1. LiNbSO (Pmm2): PBE electronic DOS in a window of about ±0.2 eV centered on the Fermi energy 0.313 states/eV per atom, ⟨v$_{F}$⟩ 2.891 10⁵ m/s
2. R8 Si: PBE average volume per atom 18.3 A^3/atom [experiment: Si (Fd-3m): volume = 20.02 Å³/atom (298 K, diffraction)]